We ran HSE06 on a palladium dopant on a tantalum site (site 1 of 2) in hexagonal SrTa4O11 [P6322] (1 in 8) (remark: doubtful: it includes the strain energy of another functional's geometry) and found that its substitutional energy is 12.30 eV.

When the monoclinic MoNiB2(110) surface [P21/m] (11.6 Å film) is calculated with HSE06, the density of states within about 0.2 eV of the Fermi energy is 0.272 states/eV per atom.

When a palladium dopant on a molybdenum site (6-fold site) in tetragonal Mo3B2 [P4/mbm] (1 in 18) is calculated with PET-OMat-S (machine-learned potential), the substitutional energy is 1.68 eV.

We ran SOGGA on rhombohedral TaNb2Co9 [R-3m] and found that its density of states within about 0.4 eV of the Fermi energy is 1.121 states/eV per atom.

When the trigonal Pt2NiCu9(0001) surface [P-3m1] (6.3 Å film) is calculated with r2SCAN (remark: doubtful), the work function Φ is 5.01 eV.

We ran PBEsol+DMFT on the (010) surface of Mn6Ga5Al [Cmmm] (5.7 Å film) and found that its maximum dynamically screened moment of a d shell in the paramagnetic state is 3.533 μ_B and its maximum instantaneous local moment of a d shell is 3.673 μ_B.

We ran r2SCAN on a neutral scandium vacancy in tetragonal ScIn [P4/mmm] (32-atom cell) and found that its density of states within about 0.4 eV of the Fermi energy is 0.758 states/eV per atom.

We ran r2SCAN on tetragonal Ti4N5 [I4/m] and found that its density of states within about 0.4 eV of the Fermi energy is 0.248 states/eV per atom.

We ran HSE06+D3 on a sheet of Pd2Se3 [Cmcm] (2 layers) and found that its electron affinity (EA) is 4.28 eV.

When Cu2GaAlSe4 [I-42m] is calculated with HSE06, the computed widest DOS gap near the Fermi level EF is 1.381 eV and the computed HOMO-LUMO gap is 1.381 eV. Experiment gives CuAl0.5Ga0.5Se2 (alloy) a band gap of 2.21 eV (single crystal, 10 K, from A exciton series, wavelength-modulated reflectivity).

When a neutral Mg vacancy (next to 2 Au, 5 La, 4 Mg and 1 Pd) in Mg4La2PdAu [Amm2] (32-atom cell) is calculated with PBEsol, the density of states within about 0.4 eV of the Fermi energy is 0.645 states/eV per atom.

When tetragonal MoCu [P4/mmm] is calculated with PBEsol, the density of states within about 0.2 eV of the Fermi energy is 0.693 states/eV per atom and the mean magnitude of the group velocity on the Fermi surface is 5.653 10⁵ m/s.

When a neutral cadmium vacancy (site 1 of 4) in monoclinic Cd2ZnSSe2 [Pm] (48-atom cell) is calculated with HSE06, the computed widest DOS gap near the Fermi level EF is 1.365 eV, the computed HOMO-LUMO gap is 0.056 eV, the total spin moment per cell is 1.998 μ_B and the maximum local spin moment is 0.325 μ_B.

We ran PBEsol on a manganese dopant on a titanium site (site 4 of 5) in orthorhombic Ti5GeSi2 [Ama2] (1 in 20) and found that its density of states within about 0.4 eV of the Fermi energy is 0.724 states/eV per atom, its spin polarization around the Fermi energy is 3.11 %, its total spin moment per cell is 3.124 μ_B and its maximum local spin moment is 2.704 μ_B.

When neutral antisite antimony on the indium sublattice (next to 4 Sb) in monoclinic ordered In0.6Ga0.4P0.4Sb0.6 [Cm] (30-atom cell, from the pure elements) is calculated with PET-OMat-S (machine-learned potential), the defect formation energy is 1.04 eV.

We ran HSE06 on V3Cu2 [I4/mmm] and found that its density of states within about 0.2 eV of the Fermi energy is 0.510 states/eV per atom.

When the tetragonal InSn3(100) surface [I4/mmm] (9.3 Å film) is calculated with v2-sregTM, the density of states within about 0.2 eV of the Fermi energy is 0.552 states/eV per atom.

We ran MACE-MPA-0 (machine-learned potential) on a neutral zinc vacancy in hexagonal Cr2ZnC [P63/mmc] (32-atom cell, from the pure elements) and found that its defect formation energy is 1.84 eV.

We ran r2SCAN on SrMgSn [Pnma] and found that its cell volume per atom is 29.5 A^3/atom. In the lab, SrMgSn (Pnma) shows a volume of 29.35 Å³/atom (diffraction).

We ran r2SCAN on the cubic Nb4GeSe8(001) surface [F-43m] (15.6 Å film) and found that its work function Φ is 4.73 eV.

We ran HSE12 on the (101) surface of Al8Si [I4/mmm] (3.6 Å film) and found that its computed electronic band gap is 0.00 eV.

When a silicon dopant on a germanium site (site 2 of 3) in orthorhombic Y2AgNi3Ge4 [C222] (1 in 12) is calculated with PET-OMat-S (machine-learned potential), the substitutional energy is -0.34 eV.

When the orthorhombic Sr2PdO4(010) surface [Pbam] (4.9 Å film) is calculated with HSE06, the surface energy γ is 1.51 J/m2.

We ran HISS on the tetragonal Zr4TaC4(100) surface [I4/m] (14.5 Å film) and found that its work function Φ is 3.16 eV.